Calculated properties

Q: What does SCAN give for B2 MgAg (space group Pm3̄m)?
A: The polycrystalline shear modulus G is 34.7 GPa, the aggregate Young's modulus is 90.5 GPa, the isotropic transverse contraction ratio is 0.302, the elastic constant C11 is 97.9 GPa, the elastic constant C12 is 65.4 GPa and the elastic constant C13 is 65.4 GPa.
When it is measured, the C11 is 84 GPa (B2, single crystal, 298 K) and the C12 is 57.65 GPa (beta', single crystal, 200 K).

Task: estimate the DFT-PBE result for α-Nb₂C (space group Pnma).
Answer: formation energy from the elements -0.52 eV atom⁻¹
In the lab, Nb2C (phase not stated) shows a formation enthalpy of -186.3 kJ/mol (298 K).

Task: estimate the BEEF-vdW result for LuCoC2 (space group Amm2).
Answer: spin magnetic moment of Co 0.00 μB

Task: estimate the DFT-r2SCAN result for orthorhombic perovskite LaGaO₃.
Answer: crystal cohesive energy 6.00 eV atom⁻¹

Task: estimate the AM05 result for Fe2 Ge3 (space group P4̄c2).
Answer: volume per atom 13.1 Å³ per atom

Task: estimate the DFT-PBE result for Au2 Hf1 (space group I4/mmm).
Answer: length of lattice vector a 3.576 angstrom and cell length c 8.780 angstrom
Experiment gives Au2 Hf1 (I4/mmm) a = 3.52 Å (MoSi2 type).

Q: What does DFT-PBEsol give for rock-salt BaTe (space group Fm-3m)?
A: The length of lattice vector a is 6.941 angstrom.
In experiments on it, a = 6.99 Å (powder, X-ray diffraction).

Task: estimate the DFT-PBEsol result for K2 Mo2 O7 (space group P1̄).
Answer: formation energy from the elements -2.12 eV atom⁻¹

Task: estimate the r²SCANh result for As1 Se3 Tl3 (space group R3m).
Answer: formation energy from the elements -0.40 eV atom⁻¹

Q: What does r²SCAN+D4 give for zinc-blende GaN (remark: without LO-TO splitting)?
A: The highest optical phonon frequency at Γ is 554 cm⁻¹.
In the lab, it shows a highest zone-centre phonon of 552 cm⁻¹.

Task: estimate the LAK result for rock-salt YbSe (space group Fm-3m).
Answer: length of lattice vector a 5.912 angstrom
In the lab, it shows a = 5.93 Å.

Q: What does r²SCAN+rVV10 give for thenardite (Na2SO4) (space group Fddd)?
A: The crystal cohesive energy is 4.40 eV atom⁻¹.
Experiment gives it a cohesive energy of 2877.2 kJ/mol, or 4.26 eV per atom (enthalpy of atomisation at 298.15 K).

Q: What does revTPSS give for NaCrSi2O6 (space group C2/c)?
A: The polycrystalline shear modulus G is 72.6 GPa, the aggregate Young's modulus is 181 GPa, the isotropic transverse contraction ratio is 0.248, the elastic constant C11 is 213 GPa, the elastic constant C12 is 87.5 GPa and the elastic constant C13 is 55.8 GPa.

Task: estimate the AFQMC result for cubic SrCl₂ (r2SCAN+rVV10 optimized structure).
Answer: crystal cohesive energy 4.34 eV atom⁻¹
Experiment gives it a cohesive energy of 302.7 kcal/mol (298 K).

Q: What does DFT-HSE06 give for CrB-type ScSi?
A: The length of lattice vector a is 3.996 angstrom and the unit-cell parameter b is 9.854 angstrom.
In the lab, it shows a = 3.988, b = 9.882, c = 3.659 Å (powder, experimental cell quoted from ICSD 42946, on the paper's own axes).

Q: What does MS2 give for γ-tungsten oxide (W₁₈O₄₉)?
A: The volume per atom is 13.2 Å³ per atom.
In experiments on it, the volume is 13.13 Å³/atom (diffraction).